Computed values

Compound, Space group, System, measured, Functional, Remark, Result
defect chalcopyrite Ga2HgSe4, -, -, -, PET-OMAD-S (machine-learned potential), -, Hill shear modulus 19.40 GPa; Young's modulus (Voigt–Reuss–Hill average) 49.10 GPa; elastic stiffness constant C11 49.88 GPa; elastic stiffness constant C12 22.80 GPa; elastic stiffness constant C13 29.32 GPa; elastic stiffness constant C33 53.34 GPa
InAlPAs, P3m1, +0.75% biaxial strain in the (0001) plane, -, DFT-PBEsol, -, Hill shear modulus 34.13 GPa; Young's modulus (Voigt–Reuss–Hill average) 87.36 GPa; elastic stiffness constant C11 115.0 GPa; elastic stiffness constant C12 46.24 GPa; elastic stiffness constant C13 34.12 GPa
cubic AsB, "F-43m, no. 216", +2.4% uniaxial deformation along [001], "unstrained AsB (cubic, F-43m): shear modulus 128 GPa, Young's modulus 388 GPa (single crystal), Poisson's ratio 0.22", DFT-PBEsol, -, Hill shear modulus 125.9 GPa; Young's modulus (Voigt–Reuss–Hill average) 286.6 GPa; strain energy 6.004 meV/atom; uniaxial stress (tension positive) 5.996 GPa; Hill-averaged Poisson ratio 0.138
MgSSeZn, "P3m1, no. 156", -, -, DFT (LDA), -, Hill shear modulus 22.69 GPa; Young's modulus (Voigt–Reuss–Hill average) 60.96 GPa; elastic stiffness constant C11 95.91 GPa; elastic stiffness constant C12 49.82 GPa; elastic stiffness constant C13 43.45 GPa
KNaBr2, P4/mmm, -, -, DFT-PBEsol, -, Hill shear modulus 9.43 GPa; Young's modulus (Voigt–Reuss–Hill average) 24.07 GPa; frequency of the highest optical mode at Γ in the computed cell 159.3 cm^-1; ΔH_mix relative to NaBr (Fm-3m) and KBr (Fm-3m) 37.21 meV/atom; Hill-averaged Poisson ratio 0.276; longitudinal wave velocity of the polycrystalline aggregate 3.207 km/s
VZr2CN2, P3m1, -, -, PET-OMAD-S (machine-learned potential), -, Hill shear modulus 147.9 GPa; Young's modulus (Voigt–Reuss–Hill average) 370.5 GPa; elastic stiffness constant C11 425.2 GPa; elastic stiffness constant C12 140.6 GPa; elastic stiffness constant C13 175.8 GPa; elastic stiffness constant C33 409.4 GPa
CuAu-ordered AlAs2Ga, "P-4m2, no. 115", -, -, PET-OMAD-S (machine-learned potential), -, Hill shear modulus 36.66 GPa; Young's modulus (Voigt–Reuss–Hill average) 92.64 GPa; Hill-averaged Poisson ratio 0.264; calculated Vickers hardness (empirical relation) 5.535 GPa; longitudinal wave velocity of the polycrystalline aggregate 5.048 km/s; polycrystalline shear wave velocity 2.860 km/s
AuGeInPd, "P3m1, no. 156", -, -, SevenNet-0 (machine-learned potential), doubtful: it relaxed to a cell whose proportions differ from the given one's by over 8%, Hill shear modulus 9.85 GPa; Young's modulus (Voigt–Reuss–Hill average) 28.53 GPa; elastic stiffness constant C11 94.31 GPa; elastic stiffness constant C12 85.17 GPa; elastic stiffness constant C13 82.84 GPa; elastic stiffness constant C33 140.7 GPa
wulfenite (MoO4Pb), "I41/a, no. 88", -, "shear modulus 24 GPa, Young's modulus 66 GPa, C11 108 GPa (single crystal, 293 K), C12 68.3 GPa (single crystal), C13 50.7 GPa (single crystal, 293 K), C33 92 GPa (wulfenite, 298 K)", PET-OMAD-S (machine-learned potential), -, Hill shear modulus 24.66 GPa; Young's modulus (Voigt–Reuss–Hill average) 66.18 GPa; elastic stiffness constant C11 107.0 GPa; elastic stiffness constant C12 66.90 GPa; elastic stiffness constant C13 49.90 GPa; elastic stiffness constant C33 88.76 GPa
berndtite (S2Sn), "P-3m1, no. 164", -0.75% uniaxial deformation along [1-100], -, PBE+D3(BJ), -, Hill shear modulus 23.53 GPa; Young's modulus (Voigt–Reuss–Hill average) 58.26 GPa; strain energy 0.504 meV/atom; uniaxial stress (tension positive) -0.879 GPa; Hill-averaged Poisson ratio 0.238
rock-salt ClTl, -, -, "ClTl (CsCl type, Pm-3m): Poisson's ratio 0.33 (300 K, Hill average from single-crystal constants, ultrasonic pulse); ClTl (Pm-3m): shear modulus 9.2 GPa, Young's modulus 24 GPa", PET-OMAD-S (machine-learned potential), -, Hill shear modulus 6.09 GPa; Young's modulus (Voigt–Reuss–Hill average) 16.78 GPa; elastic stiffness constant C11 49.88 GPa; elastic stiffness constant C12 9.03 GPa; elastic stiffness constant C44 1.85 GPa; Hill-averaged Poisson ratio 0.377
Al6TaV, "Cmmm, no. 65", -, -, PET-OMAD-S (machine-learned potential), -, Hill shear modulus 90.13 GPa; Young's modulus (Voigt–Reuss–Hill average) 218.8 GPa; frequency of the highest optical mode at Γ in the computed cell 402.8 cm^-1; ΔH_mix relative to VAl3 (I4/mmm) and TaAl3 (I4/mmm) 5.984 meV/atom; Hill-averaged Poisson ratio 0.214; longitudinal wave velocity of the polycrystalline aggregate 6.754 km/s
HfN4Nb2Ta, "P4mm, no. 99", -, -, PET-OMat-S (machine-learned potential), -, Hill shear modulus 107.7 GPa; Young's modulus (Voigt–Reuss–Hill average) 287.2 GPa; elastic stiffness constant C11 471.3 GPa; elastic stiffness constant C12 283.7 GPa; elastic stiffness constant C13 160.2 GPa; elastic stiffness constant C33 455.7 GPa
ZnGeN2, R-3m, -1% biaxial strain in the (0001) plane, -, DFT-PBEsol, -, Hill shear modulus 109.1 GPa; Young's modulus (Voigt–Reuss–Hill average) 283.0 GPa; elastic stiffness constant C11 481.9 GPa; elastic stiffness constant C12 140.1 GPa; elastic stiffness constant C13 102.2 GPa
BaCa3S4, "Pm-3m, no. 221", -, -, DFT-PBEsol, -, Hill shear modulus 34.89 GPa; Young's modulus (Voigt–Reuss–Hill average) 86.66 GPa; frequency of the highest optical mode at Γ in the computed cell 280.6 cm^-1; ΔH_mix relative to CaS (Fm-3m) and BaS (Fm-3m) 104.2 meV/atom; Hill-averaged Poisson ratio 0.242; longitudinal wave velocity of the polycrystalline aggregate 5.685 km/s
rock-salt CaS, Fm-3m, -, -, DFT-PBE, -, Hill shear modulus 39.79 GPa; Young's modulus (Voigt–Reuss–Hill average) 96.99 GPa; elastic stiffness constant C11 125.3 GPa; elastic stiffness constant C12 23.60 GPa; elastic stiffness constant C44 33.73 GPa; Hill-averaged Poisson ratio 0.219
CdHgS2, P3m1, -, -, DFT-PBEsol, -, Hill shear modulus 16.45 GPa; Young's modulus (Voigt–Reuss–Hill average) 45.25 GPa; elastic stiffness constant C11 84.74 GPa; elastic stiffness constant C12 52.94 GPa; elastic stiffness constant C13 44.38 GPa
ClF3Na4, "Pm-3m, no. 221", -, -, DFT-PBEsol, -, Hill shear modulus 23.21 GPa; Young's modulus (Voigt–Reuss–Hill average) 57.64 GPa; frequency of the highest optical mode at Γ in the computed cell 374.2 cm^-1; Hill-averaged Poisson ratio 0.242; longitudinal wave velocity of the polycrystalline aggregate 5.260 km/s; polycrystalline shear wave velocity 3.069 km/s
HfNbC2, P4/mmm, 1 + 1 superlattice, -, PET-OMAD-S (machine-learned potential), -, Hill shear modulus 160.0 GPa; Young's modulus (Voigt–Reuss–Hill average) 396.6 GPa; Hill-averaged Poisson ratio 0.239; longitudinal wave velocity of the polycrystalline aggregate 6.639 km/s; polycrystalline shear wave velocity 3.885 km/s; Debye temperature from elastic constants 567.1 K
MoN2Ti, "Imm2, no. 44", -, -, r2SCAN+rVV10, -, Hill shear modulus 252.1 GPa; Young's modulus (Voigt–Reuss–Hill average) 607.1 GPa; Hill-averaged Poisson ratio 0.204; longitudinal wave velocity of the polycrystalline aggregate 9.632 km/s; polycrystalline shear wave velocity 5.873 km/s; Debye temperature from elastic constants 903.7 K
B2PSb, "R3m, no. 160", +1.5% uniaxial deformation along [0001], -, DFT-PBEsol, -, Hill shear modulus 107.8 GPa; Young's modulus (Voigt–Reuss–Hill average) 250.1 GPa; elastic stiffness constant C11 278.3 GPa; elastic stiffness constant C12 52.69 GPa; elastic stiffness constant C13 35.16 GPa
AgAlCu, "P3m1, no. 156", -, -, EAM (force field), -, Hill shear modulus 37.22 GPa; Young's modulus (Voigt–Reuss–Hill average) 101.2 GPa; elastic stiffness constant C11 180.6 GPa; elastic stiffness constant C12 95.31 GPa; elastic stiffness constant C13 84.28 GPa; elastic stiffness constant C33 192.5 GPa
ScInGaN3, P3m1, +2.25% biaxial strain in the (0001) plane, -, DFT-PBEsol, -, Hill shear modulus 84.05 GPa; Young's modulus (Voigt–Reuss–Hill average) 217.2 GPa; elastic stiffness constant C11 316.9 GPa; elastic stiffness constant C12 118.9 GPa; elastic stiffness constant C13 86.55 GPa
rock-salt RbF, Fm-3m, -, "shear modulus 12.7 GPa (single crystal, Voigt-Reuss-Hill average of single-crystal constants), Young's modulus 33.35 GPa (NaCl structure, polycrystal, 298 K, Voigt-Reuss-Hill average of single-crystal constants, from single-crystal elastic constants), C11 57 GPa (rock salt, single crystal), C12 12.55 GPa (NaCl structure, single crystal, adiabatic, extrapolated to 0 K), C44 9.25 GPa (300 K)", DFT-PBE, -, Hill shear modulus 13.29 GPa; Young's modulus (Voigt–Reuss–Hill average) 33.89 GPa; elastic stiffness constant C11 50.12 GPa; elastic stiffness constant C12 12.58 GPa; elastic stiffness constant C44 10.52 GPa